Simulation summary

We ran DFT-r2SCAN on MgAuAl (F-43m, #216) and found that its lowest ω_opt(Γ) (< 0 if imaginary) is 195.2 cm-1. We ran SCAN on ordered BaZr0.5Ti0.5O3 (Fm-3m, #225) (+0.5% biaxial strain in the (001) plane) (remark: doubtful) and found that its harmonic average of the effective mass of holes over crystal directions is 1.245 m_0. We ran DFT-PBEsol on Mo2CoS4 (C2/m) (+1.5% biaxial strain in the (001) plane) and found that its atomic volume is 15 A^3/atom. In experiments on unstrained Mo2CoS4 (C2/m), the volume is 15.82 Å³/atom (diffraction). When a sheet of MoSeTe is calculated with DFT-PBEsol (remark: doubtful), the electron affinity χ is 4.7 eV. We ran PBE+D3(BJ) on WVAs2Cl2 (P-6m2) (at 6 GPa) and found that its atomic volume is 16 A^3/atom. We ran PW91 on Ni4Ag5Sn3 (P3m1) (remark: doubtful: it includes the strain energy of another functional's geometry) and found that its ΔHf is 0.1 eV per atom. When FeAg (R-3m, #166) (+0.8% biaxial strain in the (10-10) plane) is calculated with EAM (force field), the strain energy per atom is 1.137 meV/atom and the ⟨σ∥⟩ (tension positive) is 1.517 GPa. When Al3P2As (Imm2, #44) is calculated with DFT-PBEsol, the harmonic average of the effective mass of holes over crystal directions is 0.309 m_0. We ran PET-OMAD-S (machine-learned potential) on V (Im-3m) and found that its atomic volume is 13 A^3/atom. As measured, V (Im-3m) has a volume of 13.83 Å³/atom (diffraction). We ran rev-vdW-DF2 on 3C-SiC and found that its density ρ is 3.186 g/cm³, its average nearest-neighbor distance ⟨dNN⟩ is 1.893 Å, its lattice parameter a is 4.372 Å and its smallest separation between any silicon atom and another atom is 1.893 Å. When SiC (F-43m) is measured, the density is 3.17 g/cm³ (β, whiskers) and a = 4.36 Å (3C, 300 K). We ran DFT-PBEsol on ordered Mg0.5Zn0.5GeO3 (C2/c, #15) (on the lattice of MgZnSi2O6) and found that its effective mass of electrons is 0.33 m_0. We ran vdW-DF-cx on ordered Hf0.5Ti0.5Se2 (Cmmm, #65) (+4.5% uniaxial strain along [100]) and found that its calculated Eg is 0.0 eV. When InB3P4 (P-43m, #215) (+2.4% uniaxial strain along [111]) is calculated with GFN1-xTB (tight binding), the atomic volume is 16 A^3/atom. We ran GFN1-xTB (tight binding) on zinc-blende AlP (+0.8% biaxial strain in the (111) plane) and found that its atomic volume is 22 A^3/atom. We ran DFT (LDA) on Ti3InN4 (Pm-3m, #221) and found that its ΔHf is -1.4 eV per atom. We ran EAM (force field) on alpha-Zr (P6_3/mmc, #194) (+1.12% shear strain between [0001] and [1-100]) and found that its lowest ω_opt(Γ) (< 0 if imaginary) is 89.23 cm-1. We ran vdW-DF-cx on ordered Ta0.75Nb0.25C (Pmmm, #47) and found that its ΔHf is -0.7 eV per atom. When CoNi2CuAl4 (Pmmm, #47) (-0.75% uniaxial strain along [001]) is calculated with PET-OMat-S (machine-learned potential), the atomic volume is 12 A^3/atom. We ran EAM (force field) on FePt9 (P-6m2, #187) and found that its B0 is 260 GPa. When Mn4FeNiB4 (C2/m, #12) (on the lattice of W4FeNiB4) is calculated with DFT-PBEsol, the magnetic moment per atom is 1.2 μB per atom. We ran DFT-PBEsol on YSi2 (P6/mmm, #191) (+3% biaxial strain in the (0001) plane) and found that its mean density of states in a window of roughly ±0.2 eV centred on EF is 0.569 states/eV per atom, its strain energy per atom is 19.48 meV/atom and its ⟨σ∥⟩ (tension positive) is 5.398 GPa. We ran rev-vdW-DF2 on BiCoO2S (Pmm2, #25) (at 3 GPa) and found that its lattice parameter a is 3.510 Å, its b is 4.210 Å, its c is 4.833 Å, its density ρ is 7.718 g/cm³, its average nearest-neighbor distance ⟨dNN⟩ is 2.045 Å and its shortest Bi–neighbor distance in the first coordination shell is 2.510 Å. We ran PBE+D3(BJ) on W3MoS8 (Pmm2) (+1.6% biaxial strain in the (010) plane) and found that its harmonic average of the effective mass of holes over crystal directions is 0.607 m_0, its strain energy per atom is 8.031 meV/atom and its ⟨σ∥⟩ (tension positive) is 4.486 GPa. When Zn2NCl (P3m1, #156) (+2% biaxial strain in the (0001) plane, other dimensions held) is calculated with PBE+D3(BJ), the strain energy per atom is 7.605 meV/atom and the ⟨σ∥⟩ (tension positive) is 3.608 GPa.